Calculated properties

According to r2SCAN, NaBi2TaO6 (R3) (R3 ordered phase, 50% dissimilar pairs) has an average volume per atom of 14 Å^3/atom.
At the LDA level, Ag3BrI2 (Imm2) (remark: without LO-TO splitting) shows a maximum zone-center phonon frequency (no LO-TO splitting) of 156 1/cm.
According to SevenNet-l3i5 (machine-learned potential), CsUZrTe5 (Pmma) (+0.75% [001]/[010] shear strain) has an energy difference ΔE with respect to the unstrained lattice of 0.026 meV atom⁻¹ and a stress in shear of 0.030 GPa.
At the r2SCAN level, Au4InGaAl2S8 (Amm2) shows an enthalpy of formation of -0.5 eV atom⁻¹.
At the LDA level, YCoGa5 (P4/mmm) (cell parameters taken from UCoGa5) shows a mean density of states in a window of roughly ±0.2 eV centred on E_F of 0.259 states/eV per atom.
According to PBEsol, Ga2CS (P-4m2) has an enthalpy of formation of -0.1 eV atom⁻¹.
At the PET-MAD-S 1.6 (machine-learned potential) level, Au2SnSb (P4/mmm) (+1.6% [110] uniaxial strain) shows an average volume per atom of 23 Å^3/atom.
According to HSE06, RePt3 (P63/mmc) (remark: without LO-TO splitting) has a maximum zone-center phonon frequency (no LO-TO splitting) of 192 1/cm.
According to PBEsol, orthorhombic SrRuO3 has an average volume per atom of 12 Å^3/atom. Experimentally, it has a volume of 12.08 Å³/atom (diffraction).
At the SevenNet-0+D3(BJ) (machine-learned potential) level, ZrGeO4 (C2/m) shows a bulk modulus of 131 GPa. As measured, ZrGeO4 (I41/a) has a bulk modulus of 238 GPa (high-pressure angle-dispersive powder X-ray diffraction).
According to PET-MAD-S 1.6 (machine-learned potential), IrSn2 (Fm-3m) has a polycrystalline longitudinal sound velocity of 3.751 km s⁻¹, an aggregate shear-wave velocity V_S of 1.758 km s⁻¹ and a θ_D from elastic constants of 211.6 K.
According to optB86b-vdW, TiWS3Se (P3m1) (cell parameters taken from NbWS3Se) has a mean density of states in a window of roughly ±0.4 eV centred on E_F of 0.289 states/eV per atom.
At the mBEEF level, wurtzite CdS (P63mc) (initially wurtzite) shows a total energy with respect to the P3m1 structure of -1.34 meV atom⁻¹.
According to PBEsol, Y4RuNi3 (I4/mmm) (-1.5% biaxial strain in the (001) plane) has an average volume per atom of 18 Å^3/atom.
At the MACE-MPA-0 (machine-learned potential) level, SrZrFe4Ge4 (C2/m) (remark: doubtful: it relaxed to a cell whose proportions differ from the given one's by over 8%) shows a bulk modulus of 84 GPa.
According to vdW-DF, VReSe3Te (Pm) (-3% isotropic strain within the (001) plane) has a mean density of states in a window of roughly ±0.2 eV centred on E_F of 0.378 states/eV per atom.
At the PBEsol level, Cr2B3 (Cmcm) shows a θ_D from elastic constants of 1004 K.
According to HSE06, Hf2Zr2Al3 (P6/mmm) has a mean density of states in a window of roughly ±0.2 eV centred on E_F of 0.300 states/eV per atom.
At the HISS level, urea (CH4N2O) (P-421m) (at 4 GPa) shows a conduction-band effective mass of 0.79 m_e.
According to SCAN, K4ThSe4 (C2/m) (remark: doubtful) has a m_h* (harmonic average over directions) of 1.533 m_e.
According to PBEsol, ZrSiS (P4/nmm) has a calculated band gap of 0.0 eV. In experiments on it, the band gap is 0 eV (tetragonal layered, metallic, no gap).
At the PBEsol level, PbZrS3 (Pm-3m) shows an average volume per atom of 24 Å^3/atom. Experimentally, PbZrS3 (Pnma) has a volume of 23.63 Å³/atom (diffraction).
At the MS1 level, In3Au2P5 (P4/mmm) shows a reflectivity R(λ = 589 nm) of 56.41 %, an imaginary part of the refractive index at 589 nm of 3.292 and a RI at 193 nm of 1.098.
At the HSE06 level, RuCu3Al3 (R3m) shows an average volume per atom of 14 Å^3/atom.
At the HSE06 level, SmOBr (R-3m) shows a net magnetic moment μ of 1.7 μ_B/atom.
According to PBEsol, Mo3Ru4Co (Cmm2) has an enthalpy of formation of 0.1 eV atom⁻¹.
According to r2SCAN, In4AlAs5 (Cm) has a conduction-band effective mass of 0.04 m_e.
According to HSE06, Co2B (I4/mcm) (-1% [110] uniaxial strain) (remark: doubtful: the cell isn't fully relaxed) has an average volume per atom of 9 Å^3/atom. As measured, unstrained Co2B (I4/mcm) has a volume of 8.85 Å³/atom (diffraction).
According to r²SCAN+rVV10, C28H32CdO9 (C2) (at 1.5 GPa) has a calculated minimum direct band gap of 2.978 eV.
At the BEEF-vdW level, fluorite-type PtAl2 (+2% [111] uniaxial strain) shows a mean density of states in a window of roughly ±0.2 eV centred on E_F of 0.403 states/eV per atom, an avg. Fermi velocity v_F of 9.808 10⁵ m/s, an energy difference ΔE with respect to the unstrained lattice of 3.132 meV atom⁻¹ and a stress along the uniaxial loading direction (positive for tension) of 2.488 GPa.
At the WC level, La4Se3 (R-3m) shows a mean density of states in a window of roughly ±0.2 eV centred on E_F of 0.980 states/eV per atom.
According to PBEsol, SiGeO4 (Cmmm) has a m_h* (harmonic average over directions) of 1.254 m_e.